When HgSO4 (#15) is calculated with DD-r2SCANH with spin-orbit coupling, the calculated bandgap is 5.73 eV. Measurements on HgSO4 (Pmn21) find a band gap of 4.13 eV (298 K, UV-Vis-NIR transmittance).
We ran r2SCAN on UW2C2 (#164) (remark: the magnetic order is undecided) and found that its largest site-resolved magnetic moment is 1.04 Bohr magnetons, its net magnetization is 0.00 T, its absolute value of the spin polarization at EF is 0.0 % and its energy of the lowest non-ferromagnetic order relative to the ferromagnetic state is -1 meV per magnetic atom.
When Mg(OH)2 (P41212) is calculated with r2SCAN+D3, the atomic volume is 7.3 Å3/atom. In the lab, Mg(OH)2 (P-3m1) shows a volume of 8.20 Å³/atom (diffraction).
When Ni4GaSi (#11) is calculated with r2SCAN, the atomic volume is 11.0 Å3/atom.
When Pa2SiSe (R-3m) is calculated with r2SCAN, the crystal density is 9.87 g/cm^3, the atomization energy per atom is 5.94 eV per atom and the D(EF) is 0.867 per eV per atom.
When SrBeS2 (#122) is calculated with PBE, the net magnetization is 0.00 Bohr magnetons per atom.
We ran PBEsol+U+V (U and V by linear response) on FeCrO3 (R-3) (element: Fe) and found that its maximum local magnetic moment (PBEsol+U+V) is 3.84 Bohr magnetons.
We ran PBE on K2NaAlF6 (Fm-3m) and found that its heat of formation is -3.18 eV per atom.
When FeCo3B4 (#25) is calculated with r2SCAN, the K0 is 292 GPa.
When Y2MgGe2 (P4/mbm) is calculated with PBE, the heat of formation is -0.80 eV per atom.
We ran r2SCAN on GdMo6Se8 (R-3) and found that its heat of formation is -0.84 eV per atom.
We ran r2SCAN on Hf3Zr5Si8O32 (#21) and found that its heat of formation is -3.43 eV per atom.
We ran PBE on Rh2PS3 (#4) and found that its atomic volume is 15.6 Å3/atom.
We ran r2SCAN on Mo3Se2S4 (Cmcm) and found that its heat of formation is -0.90 eV per atom.
When InVCl3 (#194) is calculated with PBE+U+D3, of the electrons alone, at long wavelengths, the n is 2.042 and the birefringence δ is 0.016.
When Be2(BO3)F (R-3c) is calculated with PBE, the calculated minimum direct energy gap is 6.36 eV.
We ran r2SCAN+rVV10 on Zn(OH)2 (#8) and found that its net magnetization is 0.00 Bohr magnetons per atom.
When Y2Mo3Si4 (P21/c) is calculated with PBE, the crystal density is 6.31 g/cm^3, the decomposition energy ΔEd (compound minus competing phases) is 5 meV atom⁻¹, the atomization energy per atom is 5.73 eV per atom and the D(EF) is 0.40 per eV per atom.
When Cs4CdSb2 (R-3m) is calculated with PBE, the net magnetization is 0.00 Bohr magnetons per atom.
When Fe(OH)2F (#5) is calculated with r2SCAN, the atomic volume is 8.8 Å3/atom.
When tetragonal double perovskite Sr2GaSbO6 is calculated with PBE, the calculated minimum direct energy gap is 1.35 eV.
We ran HSE06 on Y2Te3 (#70) and found that its calculated minimum direct energy gap is 1.29 eV.
When BaHgPb (#194) is calculated with PBEsol, the net magnetization is 0.00 Bohr magnetons per atom.
When Cs5Na4Ce3F18 (P21) is calculated with r2SCAN+U, the heat of formation is -3.54 eV per atom.
When ScAsO3 (#148) is calculated with r2SCAN+rVV10, the net magnetization is 0.00 Bohr magnetons per atom.
We ran r2SCAN on LiCr5S8 (#12) and found that its net magnetization is 0.00 Bohr magnetons per atom.
We ran r2SCAN on NaCr2F6 (#15) and found that its crystal density is 3.71 g/cm^3 and its atomization energy per atom is 4.43 eV per atom.
When Ag2HgSnSe4 (#82) is calculated with r2SCAN+rVV10, the crystal density is 6.37 g/cm^3, the atomization energy per atom is 2.94 eV per atom and the D(EF) is 0.002 per eV per atom. Experiment gives Ag2HgSnSe4 (orthorhombic, Pmn21) a density of 6.523 g/cm³ (calculated from X-ray cell).
We ran PBE on GdAlSi (I41md) and found that its shear modulus μ is 56 GPa and its Young's modulus is 137 GPa.
We ran G0W0 with the Bethe-Salpeter equation (from r2SCAN) on Ruddlesden–Popper Sr4Ti3O10 (remark: estimated for the indirect exciton, with the direct one at 3.80 eV) and found that its calculated optical energy gap from BSE on top of G0W0 is 3.37 eV. Measurements on Sr4Ti3O10 (I4/mmm) find a band gap of 3.39 eV (film, 49.3 nm, in the basal plane, ellipsometry and reflectivity).
When CdCl2-type NiBr2 (#166) is calculated with r2SCAN+rVV10, the calculated minimum direct energy gap is 1.98 eV. When it is measured, the band gap is 3.5 eV (single crystal, 100 K, photoconductivity).
When monoclinic TiO (#12) (without spin polarization) is calculated with r2SCAN+U, the calculated bandgap is 0.00 eV.